Computed values

According to PBE+U, V3NiP4O16 (Pm) has an energy of formation of -2.54 eV/atom.

At the r2SCAN+rVV10 level, Ba3Hf3Al2As2 (P-4m2) (remark: doubtful: it includes the strain energy of another functional's geometry) shows an energy of formation of 0.04 eV/atom.

At the WC level, IrSi (P213) (on the lattice of CoSi) shows a density of states within about 0.2 eV of the Fermi level of 0.066 states/eV per atom.

At the SevenNet-0 (machine-learned potential) level, Mg6PAs3 (R-3m) shows an elastic constant C44 of 28.67 GPa.

At the DFT-PBEsol level, CoNiSi4 (R-3m) (uniaxial strain ε = +0.5% along [1-100]) shows a volume of 12.7 Å³/atom.

As measured, NaCuO (I4/mmm) has a volume of 15.27 Å³/atom (diffraction). According to CHGNet 0.3.0+D3(BJ) (machine-learned potential), NaCuO (I4/mmm) has a volume of 14.7 Å³/atom.

According to PET-OMat-S (machine-learned potential), CaCd2 (I4/mmm) (remark: doubtful: it relaxed to a cell whose proportions differ from the given one's by over 8%; without LO-TO splitting) has a top optical phonon of 142 cm-1.

At the DFT-PBE level, Ag2AlBZrO6 (R3m) (on the lattice of K2AlBZrO6) shows a lowest optical phonon at the zone centre (negative if imaginary) of -209.7 cm⁻¹.

In experiments on unstrained C (Fd-3m), the volume is 5.67 Å³/atom (303 K, diffraction). According to DFT-PBEsol, cubic diamond (carbon) (uniaxial strain ε = -1% along [110]) has a volume of 5.6 Å³/atom.

According to DFT-PBEsol, LiCuS (F-43m) (P = 8 GPa) has a lattice constant a of 5.329 Å, a density of 4.501 g/cm³, a mean distance to the nearest neighbour of 2.308 Å, a shortest distance from Cu to its first shell of neighbours of 2.308 Å, a longest distance from Cu to its first shell of neighbours of 2.308 Å and a change in volume of -8.200 %.

According to DFT-PBEsol, BeSiCO (Pm) has an energy relative to the I212121 order of 122.1 meV/atom.

At the DFT-PBEsol level, RuAl2 (I4/mmm) (+0.5% biaxial strain in the (001) plane) shows a volume of 13.8 Å³/atom.